DFT results

hexagonal diamond tin (P6_3/mmc)
functional: GGA-PBEsol
remark: without LO-TO splitting
top optical phonon: 190 cm-1
measured: Sn (β-Sn, I41/amd): highest zone-centre phonon = 126.6 cm⁻¹ (Γ5 mode, zero-pressure value of fit to pressure data, Raman spectroscopy)

3C-SiC (F-43m), -1% uniaxial strain along [001]
functional: PET-OMAD-S (machine-learned potential)
remark: without LO-TO splitting
top optical phonon: 788 cm-1
measured: unstrained SiC (3C (zinc blende), F-43m): highest zone-centre phonon = 797.5 cm⁻¹ (292 K, FTIR reflectance)

ordered Hf0.5Zr0.5O2 (I-4m2), [110]–[001] shear strain: +3%
functional: r²SCAN
remark: without LO-TO splitting
top optical phonon: 637 cm-1

zinc-blende GaN (F-43m)
functional: PBE+D3(BJ)+SOC
remark: without LO-TO splitting
top optical phonon: 540 cm-1
measured: highest zone-centre phonon = 552 cm⁻¹

Ca2ZrSnO6 (P4/mmm)
functional: MACE-MPA-0 (machine-learned potential)
remark: without LO-TO splitting
top optical phonon: 790 cm-1

Na3AsSe4 (I-43m)
functional: GGA-PBEsol
remark: without LO-TO splitting
top optical phonon: 279 cm-1

zinc-blende gallium arsenide, (001) biaxial strain, ε = +1%
functional: GGA-PBE
remark: without LO-TO splitting
top optical phonon: 253 cm-1
measured: unstrained GaAs (F-43m): highest zone-centre phonon = 268.2 cm⁻¹ (far-infrared ellipsometry)

Mn3Ni3BiP2 (P-6)
functional: SevenNet-l3i5 (machine-learned potential)
remark: without LO-TO splitting
top optical phonon: 373 cm-1

Pb2HfSnO6 (I4/m)
functional: MACE-MPA-0 (machine-learned potential)
remark: without LO-TO splitting
top optical phonon: 722 cm-1

InTe (indium monotelluride), two-dimensional (2D) nanosheet, strained +1% along both in-plane axes
functional: DFT-LDA
remark: without LO-TO splitting
top optical phonon: 209 cm-1

ordered ZnSe0.5Te0.5 (P3m1)
functional: SevenNet-l3i5 (machine-learned potential)
remark: without LO-TO splitting
top optical phonon: 192 cm-1

KLaSn2O6 (P4/mmm)
functional: MACE-MPA-0 (machine-learned potential)
remark: without LO-TO splitting
top optical phonon: 704 cm-1

WSeTe, two-dimensional (2D) nanosheet, strained +0.8% along both in-plane axes
functional: GGA-PBE
remark: without LO-TO splitting
top optical phonon: 271 cm-1

CdCl2 (cadmium chloride) (P6_3mc), keeping the CdBr2 lattice
functional: PBE+D3(BJ)
remark: without LO-TO splitting
top optical phonon: 210 cm-1

SrCaHfNbO6 (I-4)
functional: MACE-MPA-0 (machine-learned potential)
remark: without LO-TO splitting
top optical phonon: 708 cm-1

MgSiAs2 (magnesium silicon arsenide) (R-3m)
functional: GGA-PBEsol
remark: without LO-TO splitting
top optical phonon: 256 cm-1

HfPtSe4 (P2/m)
functional: PET-OMat-S+D3(BJ) (machine-learned potential)
remark: without LO-TO splitting
top optical phonon: 224 cm-1

In4Ga3AlN8 (Pm)
functional: PET-OMat-S+D3(BJ) (machine-learned potential)
remark: without LO-TO splitting
top optical phonon: 736 cm-1

VNiGeSi (Pm)
functional: SevenNet-0 (machine-learned potential)
remark: without LO-TO splitting
top optical phonon: 396 cm-1

ScLuS3 (R-3c)
functional: MACE-MPA-0 (machine-learned potential)
remark: without LO-TO splitting
top optical phonon: 349 cm-1

CdTiCl6, two-dimensional (2D) nanosheet, strained +0.8% along both in-plane axes
functional: PET-OMat-S (machine-learned potential)
remark: without LO-TO splitting
top optical phonon: 346 cm-1

wurtzite indium nitride (P6_3mc), (0001) biaxial strain, ε = +3%
functional: MACE-MPA-0 (machine-learned potential)
remark: without LO-TO splitting
top optical phonon: 522 cm-1
measured: InN (F-43m): highest zone-centre phonon = 457 cm⁻¹ (film, Raman scattering)

CuNiF4 (Cmmm)
functional: PET-OMat-S (machine-learned potential)
remark: without LO-TO splitting
top optical phonon: 482 cm-1

NbVC (P4/nmm)
functional: MACE-MPA-0 (machine-learned potential)
remark: without LO-TO splitting
top optical phonon: 604 cm-1

Ba2ZrTiO6 (P4mm), [100] axis strained uniaxially by -1%
functional: PET-MAD-S 1.6 (machine-learned potential)
remark: without LO-TO splitting
top optical phonon: 751 cm-1

wurtzite indium arsenide, (0001) biaxial strain, ε = +1%
functional: GFN1-xTB (tight binding)
remark: without LO-TO splitting
top optical phonon: 228 cm-1
measured: InAs (P63mc): highest zone-centre phonon = 217.2 cm⁻¹ (nanostructure, 78 K, Raman scattering)

hcp indium
functional: GGA-PBE
remark: without LO-TO splitting
top optical phonon: 101 cm-1

NbP (I41md), +1.5% biaxial strain in the (100) plane
functional: GGA-PBE
remark: without LO-TO splitting
top optical phonon: 374 cm-1
measured: unstrained NbP (non-centrosymmetric body-centred tetragonal (NbAs type), I41md): highest zone-centre phonon = 389.2 cm⁻¹ (single crystal, 300 K, polarized micro-Raman)

ScRe5Sn2C2 (I4/mmm)
functional: GGA-PBEsol
remark: without LO-TO splitting
top optical phonon: 781 cm-1

hcp platinum (P6_3/mmc), (0001) biaxial strain, ε = +3%
functional: EAM (force field)
remark: without LO-TO splitting
top optical phonon: 142 cm-1

antiperovskite Sr3NBi
functional: PET-OMAD-S (machine-learned potential)
remark: without LO-TO splitting
top optical phonon: 243 cm-1

Mo2SSe2Te (Pm)
functional: PET-OMat-S+D3(BJ) (machine-learned potential)
remark: without LO-TO splitting
top optical phonon: 429 cm-1